PBEsol predicts that CoNb3S6 (P6322) has an enthalpy of formation of -1.15 eV per atom. PBE gives PtNiSi2 (Pmn21) an enthalpy of formation of -0.57 eV per atom. PBEsol predicts that O6PbRu2Sr (I-42m, No. 121) has an enthalpy of formation of -1.44 eV per atom. LDA predicts that Al3Ga2InP6 (Cm, No. 8) (remark: doubtful: it includes the strain energy of another functional's geometry) has an enthalpy of formation of -0.45 eV per atom. PW91 predicts that AsPPd2Sr (P4mm, No. 99) (remark: doubtful: it includes the strain energy of another functional's geometry) has an enthalpy of formation of -0.78 eV per atom. PBE+D3(BJ) predicts that AlAs3In4P2 (R3m, No. 160) (remark: doubtful: it includes the strain energy of another functional's geometry) has an enthalpy of formation of -0.22 eV per atom. MACE-MPA-0 (machine-learned potential) predicts that N3VZr2 (P-3m1, No. 164) has an enthalpy of formation of -1.46 eV per atom. PBE predicts that SiGeO4 (P63) has an enthalpy of formation of -2.15 eV per atom. rev-vdW-DF2 predicts that TaNbS2Se2 (Cm) has an enthalpy of formation of -1.05 eV per atom. PBE gives HfS4V (P2/m, No. 10) (remark: doubtful: it includes the strain energy of another functional's geometry) an enthalpy of formation of -1.20 eV per atom. PBEsol predicts that BiSbMnFeO6 (R3) has an enthalpy of formation of -1.38 eV per atom. PBEsol gives Ca3Ag3AsP2 (P-62m) an enthalpy of formation of -0.82 eV per atom. PET-OMat-S+D3(BJ) (machine-learned potential) gives wurtzite MgSe an enthalpy of formation of -1.23 eV per atom. Experiment gives MgSe (Fm-3m) a formation enthalpy of -293 kJ/mol (powder, tabulated experimental enthalpy). rVV10 predicts that Fe2SSe (P21/m) (remark: doubtful) has an enthalpy of formation of -0.38 eV per atom. PET-OMat-S (machine-learned potential) gives Be2Cd2Mg3S8Zn (P2, No. 3) an enthalpy of formation of -1.02 eV per atom. PET-OMat-S+D3(BJ) (machine-learned potential) predicts that a 2D slab of Hf3S8Zr has an enthalpy of formation of -1.60 eV per atom. PET-OMAD-S (machine-learned potential) gives a 2D slab of HfSe2TaTe2 (Pm, No. 6) (1 layer) (remark: doubtful: it includes the strain energy of another functional's geometry) an enthalpy of formation of -0.78 eV per atom. PBEsol gives CNb4Si3 (Pm-3m, No. 221) (remark: doubtful: it includes the strain energy of another functional's geometry) an enthalpy of formation of -0.06 eV per atom. PBE gives NbOS7TaW2 (Cm, No. 8) an enthalpy of formation of -0.86 eV per atom. PBEsol gives As2GaIn (P3m1, No. 156) an enthalpy of formation of -0.22 eV per atom. LDA gives SZr (P4/nmm, No. 129) an enthalpy of formation of -1.75 eV per atom. MACE-MPA-0+D3(BJ) (machine-learned potential) predicts that a 2D slab of SSe3Sn2 (Pm, No. 6) (1 layer) has an enthalpy of formation of -0.35 eV per atom. r2SCAN predicts that CHf2Si (Pmn21, No. 31) (remark: doubtful: it includes the strain energy of another functional's geometry) has an enthalpy of formation of -0.54 eV per atom. PBEsol predicts that Pb2SSe (R-3m, No. 166) has an enthalpy of formation of -0.54 eV per atom.